{"compound": "Sr2Mn3As2O2", "space_group": "I-4m2", "expt.": "Sr2Mn3As2O2 (I4/mmm): ordered moment 3.5 μB (for Mn, 4 K, neutron powder diffraction)", "method": "r²SCAN", "N(E) within ~0.2 eV of E_F [states/eV per atom]": 0.270, "spin polarisation of the electronic states near the Fermi level [%]": -14.87, "maximum spin magnetic moment on a single atom [μ_B]": 4.054}